{"formula": "ScV2N3", "sg": "Immm, orthorhombic", "xc": "HSE06", "D(E) averaged from about 0.2 eV below to about 0.2 eV above EF [states/eV per atom]": 0.432}
{"formula": "HfCoGe2", "sg": "P4/nmm", "case": "+1.5% biaxial strain in the (110) plane", "xc": "r2SCAN", "lowest q = 0 optical phonon frequency ν_opt (minus sign if imaginary) [cm⁻¹]": 91.57}
{"formula": "Ba2AlNbO6", "sg": "P4/mmm, tetragonal", "xc": "LDA", "hole conductivity effective mass (directional harmonic mean) [m_e]": 1.354}
{"formula": "SiBr4", "sg": "I-42m, tetragonal", "case": "at 4 GPa", "lab value": "SiBr4 (P21/c) at ambient pressure: volume 33.91 Å³/atom (147 K, diffraction)", "xc": "HSE06+D3", "average volume per atom [Å^3/atom]": 27}
{"formula": "CuAsS", "sg": "P-3m1, trigonal", "case": "-2.4% biaxial strain in the (10-10) plane, other dimensions held", "xc": "MACE-MPA-0 (machine-learned potential)", "remark": "without LO-TO splitting", "top zone-centre optical mode [cm⁻¹]": 330}
{"formula": "AgAuS2", "sg": "C2/m, monoclinic", "case": "+2% uniaxial strain along [100]", "xc": "r2SCAN+D3(BJ)", "remark": "without LO-TO splitting", "top zone-centre optical mode [cm⁻¹]": 329}
{"formula": "In3BSbAs3", "sg": "Amm2, orthorhombic", "xc": "LDA", "computed E_gap [eV]": 0.0}
{"formula": "Ca2In3GaTe8", "sg": "Pm", "case": "+3.6% biaxial strain in the (010) plane", "xc": "HSEsol", "computed Eg^dir [eV]": 1.725, "strain energy per atom [meV per atom]": 16.65, "average in-plane stress (tensile positive) [GPa]": 2.126}
{"formula": "WInAl2", "sg": "I4/mmm, tetragonal", "xc": "PBEsol", "D(E) averaged from about 0.2 eV below to about 0.2 eV above EF [states/eV per atom]": 0.747, "avg. Fermi velocity vF [10⁵ m/s]": 2.659}
{"formula": "LiSr2CuSb2", "sg": "P-6m2, hexagonal", "case": "on the lattice of LiSr2CuAs2", "xc": "r2SCAN", "mean distance to the closest neighbouring atom [Å]": 2.764, "⟨d⟩ from the Sb site to its 3 NNs [Å]": 2.511}
{"formula": "ZrWMoN2", "sg": "Cc, monoclinic", "xc": "PBEsol", "lowest q = 0 optical phonon frequency ν_opt (minus sign if imaginary) [cm⁻¹]": 132.6, "e-ph coupling constant": 0.527, "mean free path of electrons at 300 K [nm]": 3.527}
{"formula": "BaSe", "sg": "P63/mmc, hexagonal", "xc": "r2SCAN", "lowest q = 0 optical phonon frequency ν_opt (minus sign if imaginary) [cm⁻¹]": 74.16, "mean κ_lat (T = 300 K) [W/(m K)]": 4.815, "lattice thermal conductivity perpendicular to the c axis at 300 K [W/(m K)]": 4.506, "κph ∥ c at 300 K [W/(m K)]": 5.432, "κl,avg (300 K, no isotope scattering) [W/(m K)]": 4.920}
{"formula": "Mg2CdO3", "sg": "P4/nmm, tetragonal", "xc": "PBEsol", "remark": "without LO-TO splitting", "top zone-centre optical mode [cm⁻¹]": 641}
{"formula": "AgBC4P2N2", "sg": "Cmm2, orthorhombic", "xc": "r2SCAN", "average volume per atom [Å^3/atom]": 22}
{"formula": "TiTaC", "sg": "R3m", "xc": "RPA@r2SCAN", "formation energy per atom [eV/atom]": -0.6}
{"formula": "Hg5S3SeTe", "sg": "R3m, rhombohedral", "xc": "PBEsol", "remark": "without LO-TO splitting", "top zone-centre optical mode [cm⁻¹]": 273}
{"formula": "Mg2PtSi2", "sg": "P4/mbm, tetragonal", "xc": "r2SCAN", "ρ [g/cc]": 5.945, "mean distance to the closest neighbouring atom [Å]": 2.520, "lattice constant a [Å]": 6.203, "c [Å]": 4.353, "⟨d⟩ from the Pt site to its 4 NNs [Å]": 2.420}
{"formula": "Sc2Ga3N5", "sg": "Imm2, orthorhombic", "xc": "r2SCAN", "formation energy per atom [eV/atom]": -1.1}
{"formula": "SrAg2PbCl6", "sg": "R-3, rhombohedral", "case": "at 1.5 GPa", "xc": "PET-OMat-S (machine-learned potential)", "average volume per atom [Å^3/atom]": 29}
{"formula": "PdAg", "sg": "Pmmn, orthorhombic", "xc": "r2SCAN", "ρ [g/cc]": 11.07, "mean distance to the closest neighbouring atom [Å]": 2.792, "lattice constant a [Å]": 2.821, "b [Å]": 4.667, "c [Å]": 4.884, "⟨d⟩ from the Pd site to its 12 NNs [Å]": 2.830}
{"formula": "Ru2Al2Ge", "sg": "P-3m1, trigonal", "case": "on the lattice of Co2Al2Ge", "xc": "HSE06", "D(E) averaged from about 0.2 eV below to about 0.2 eV above EF [states/eV per atom]": 0.357}
{"formula": "Sr6AgN", "sg": "C2/m", "xc": "r2SCAN+D3(BJ)", "computed E_gap [eV]": 0.0}
{"formula": "CdAl4Sb4Te", "sg": "R3m", "xc": "r2SCAN", "lowest q = 0 optical phonon frequency ν_opt (minus sign if imaginary) [cm⁻¹]": 29.80}
{"formula": "Mg4Hg2Te5S", "sg": "P1, triclinic", "xc": "PBEsol", "computed E_gap [eV]": 1.0}